Computed values

1. cubic Sn2Au (space group No. 225): revPBE volume 26.8 Å³/atom; vs observed: Sn2Au (Pbca): volume = 23.72 Å³/atom (diffraction)
2. orthorhombic ordered IrGe0.5Si0.5 (space group No. 31): RPBE density of states within about 0.2 eV of the Fermi level 0.546 states/eV per atom
3. orthorhombic Sn7Mn2Sc3 (space group No. 65): GGA-PBE formation energy -0.10 eV/atom
4. AlB3P4 (space group Imm2), at 2 GPa: PBE+D3(BJ) lattice constant a 3.317 Å, lattice constant b 12.74 Å, lattice constant c 5.964 Å, density 2.415 g/cm³, mean distance to the nearest neighbour 1.902 Å, mean distance from the P site to its first shell of neighbours 1.903 Å
5. tetragonal Pt3Ni3Zr4Hf2Ge6 (space group No. 115): r²SCAN+SOC mean electron effective mass 0.63 m_e
6. monoclinic ordered Sc0.4In0.2Al0.2Ga0.2N (space group No. 8), +1.5% biaxial strain parallel to (001): GGA-PBE volume 11.2 Å³/atom
7. hexagonal PbAuO2 (space group No. 194), -0.8% uniaxial deformation along [0001]: PET-MAD-S 1.6 (machine-learned potential) energy relative to the unstrained cell 0.474 meV/atom, uniaxial stress, positive in tension -0.989 GPa
8. trigonal CuAg2Co5 (space group No. 156), -0.75% biaxial strain parallel to (0001): GGA-PBEsol volume 12.1 Å³/atom